formula & space group & system & experimental value & functional & remark & result \\
\hline
GaTi$_3$ & Pm$\bar{3}$n & neutral Ti-on-Ga antisite ($\mathrm{Ti_{Ga}}$), 32-atom cell, Ti-rich & - & r²SCAN+D3(BJ) & - & ΔE$_f$ 0.51 eV \\
germanium monosulfide (GeS) & R3m & (11$\bar{2}$0) facet, 9.4 Å film & GeS (Pnma): electron affinity = 4.11 eV (photoemission ionisation energy minus band gap) & GGA-PBEsol & - & CBM depth below vacuum 4.03 eV \\
(100) In$_3$PtBa surface & P4/nmm & 9.6 Å film & - & HSE12s & - & density of states within about 0.2 eV of the Fermi energy 0.514 states/eV per atom \\
(010) Bi$_5$Sb$_7$ surface & Cm & 13.2 Å film & - & r²SCAN & doubtful: the cells may differ in a second way, such as a distortion that only some of them made, so their differences needn't come from the stated change & CBM depth below vacuum 4.28 eV \\
CoYGe$_2$ & Cmcm & - & - & HSE & - & density of states within about 0.2 eV of the Fermi energy 0.331 states/eV per atom \\
FeZr$_6$Sb$_2$ & P$\bar{6}$2m & - & - & optB88-vdW & - & density of states within about 0.4 eV of the Fermi energy 0.993 states/eV per atom \\
Zn$_2$Cd$_3$SeTe$_4$ & R3m & - & - & PET-MAD-S 1.6 (machine-learned potential) & - & enthalpy of formation -0.61 eV per atom \\
Cs2TlCl5 & I4mm & (100) surface, 7.7 Å film & - & PET-OMAD-S+D3(BJ) (machine-learned potential) & - & specific surface energy 0.20 J/m^2 \\